First-principles data

1. Al3GaO6 in R3: PBEsol hole mass (harmonic mean over directions) 1.712 m_e
2. Sr2AlSbO6 in Fm-3m: PW91 (remark: doubtful) hole mass (harmonic mean over directions) 0.968 m_e
3. ordered Ge$_{0.125}$Si$_{0.875}$ in Cmm2: HSE06 theoretical band gap 0.76 eV
4. W2Se3S, sheet, +3% uniaxial strain along a shortest lattice vector, other dimensions held: GFN1-xTB (tight binding) hole mass (harmonic mean over directions) 0.753 m_e, energy relative to the unstrained cell 8.799 meV/atom, uniaxial stress, positive in tension 2.925 N/m
5. In3NPAs in P3m1: PBEsol density of states within about 0.2 eV of the Fermi level 0.130 states/eV per atom
6. ordered Ta$_{0.5}$Nb$_{0.5}$C in P4/mmm: PBE density of states within about 0.2 eV of the Fermi level 0.338 states/eV per atom, mean Fermi velocity 8.460 10⁵ m/s, Drude plasma energy (mean over directions) 7.647 eV, Drude plasma energy (in the basal plane) 7.609 eV, Drude plasma energy (along c) 7.722 eV, resistivity times mean free path, ρλ (mean over directions) 7.275 10⁻¹⁶ Ω m²
7. In2GaPAs2 in Cm: MACE-MPA-0 (machine-learned potential) volume 26.6 Å³/atom
8. Eu6Pd6Si17 in I-42m: PBE+U lattice constant a 10.50 Å, lattice constant c 10.54 Å
9. ZnSiN$_2$ in P$\bar{6}$m2: rSCAN theoretical band gap 0.00 eV
10. zincblende HgSe in F$\bar{4}$3m, +1.2% (111) biaxial strain: PET-MAD-S 1.6 (machine-learned potential) energy relative to the unstrained cell 2.105 meV/atom, mean in-plane stress, positive in tension 0.938 GPa
11. ordered In$_{0.5}$Ga$_{0.5}$Se, two-dimensional (2D) nanosheet: LDA (remark: without LO-TO splitting) highest zone-center phonon frequency 273 cm-1
12. Na$_2$LiSc$_3$S$_6$ in P2/m, pressure: 5 GPa: TASK theoretical smallest direct gap 0.629 eV
13. VSnSe$_4$ in P$\bar{3}$m1, -2% uniaxial strain parallel to [11$\bar{2}$0]: PBE+D3(BJ) mean transverse strain 0.578 %
14. Si$_2$GeN$_4$ in P2$_1$/m, -2% uniaxial strain parallel to [100]: GFN1-xTB (tight binding) volume 11.7 Å³/atom
15. RbInPdO$_3$ in Imm2: PBEsol density 6.932 g/cm³, mean distance to the nearest neighbour 2.092 Å, lattice constant a 3.363 Å, lattice constant b 4.091 Å, lattice constant c 12.35 Å, mean distance from the In site to its 3 nearest neighbours 2.189 Å
16. LaLuO$_3$ in C2/m: HSE06@PBE theoretical band gap 5.73 eV; vs expt.: LaLuO3 (perovskite, Pnma): optical gap = 5.6 eV
17. In3GaN4 in Pm, -1% biaxial strain in the (001) plane: PET-OMAD-S (machine-learned potential) energy relative to the unstrained cell 2.178 meV/atom, mean in-plane stress, positive in tension -2.430 GPa
18. ZrW2 in Fd-3m, -1.2% uniaxial strain along [111]: PET-MAD-S 1.6 (machine-learned potential) volume 18.5 Å³/atom; vs expt.: unstrained ZrW2 (Fd-3m): volume = 18.36 Å³/atom (diffraction)
19. TaNbCN in Cm, -1.2% uniaxial strain parallel to [100]: PBE longest distance from Nb to its first shell of neighbours 2.276 Å, mean transverse strain 0.344 %
20. ordered Sn$_{0.5}$Ge$_{0.5}$Te in P4/mmm: PBEsol volume 28.3 Å³/atom
21. SbAl$_5$PAs$_5$ in Cm: r2SCAN+D4 volume 23.3 Å³/atom
22. Mg$_4$H$_2$O$_5$ in P$\bar{3}$m1, +1% uniaxial strain parallel to [1$\bar{1}$00]: PBE+D3(BJ) mean transverse strain -0.188 %
23. HfTi3Si4 in Pm, -0.75% biaxial strain in the (001) plane: PBE longest distance from Ti to its first shell of neighbours 2.850 Å, strain normal to the (001) plane 0.664 %
24. BiSbTe$_3$, two-dimensional (2D) nanosheet: PBEsol+D3(BJ) ionization energy 4.98 eV